DFT results

Within rVV10, α-GeSe (ε_biax = -1% in the (001) plane) is found to have a strain energy of 0.594 meV per atom and a mean in-plane stress σ_∥ (positive = tensile) of -0.385 GPa.
WRu3 in Pmmn, #59 was studied in GGA-PBEsol, where its theoretical energy band gap equals 0.00 eV.
Within HSE, beta-SrCN2 in R-3m, #166 (8 GPa) is found to have a theoretical direct gap E_g,dir of 5.425 eV.
Within r²SCAN+rVV10, Rb2CuBr3Cl in Amm2 (remark: not the ground state; doubtful) is found to have an electron effective mass of 1.28 m_0.
Within GFN1-xTB (tight binding), ordered MoS1.2Se0.8 in Cm, #8 (remark: doubtful: it relaxed to a cell whose proportions differ from the given one's by over 8%) is found to have an electron effective mass of 0.89 m_0.
Within PET-MAD-S 1.6 (machine-learned potential), ordered In0.25Ga0.25Al0.5Sb in Pmm2, #25 is found to have a Debye temperature (elastic) of 237.8 K.
BeCdO2 in P-4m2 was studied in r²SCAN, where its volumetric mass density equals 5.946 g/cm3, its average nearest-neighbor distance ⟨d_NN⟩ equals 1.823 Å, its lattice parameter along the a axis equals 2.982 Å, its c-axis lattice parameter equals 4.817 Å and its smallest separation between any cadmium atom and another atom equals 2.169 Å.
Within r²SCAN, YMoN3 in Ama2, #40 (remark: without LO-TO splitting) is found to have a highest phonon wavenumber at q = 0 (without LO–TO splitting) of 930 cm⁻¹.
CaZn3S2Se2 in Amm2, #38 was studied in r²SCAN, where its theoretical direct gap E_g,dir equals 1.670 eV.
Within DFT-LDA, AgZn2AlS4 in I-42m, #121 is found to have a formation energy of -0.86 eV per atom.
LaPdIn2 in Fm-3m, #225 was studied in DFT-LDA, where its cell volume per atom equals 21.9 A^3/atom. Experiment gives LaPdIn2 (Cmcm) a volume of 23.24 Å³/atom (diffraction).
CaHN in I4mm, #107 (lattice fixed to that of SrHN) was studied in r²SCAN+D3(BJ) (remark: without LO-TO splitting), where its highest phonon wavenumber at q = 0 (without LO–TO splitting) equals 3302 cm⁻¹.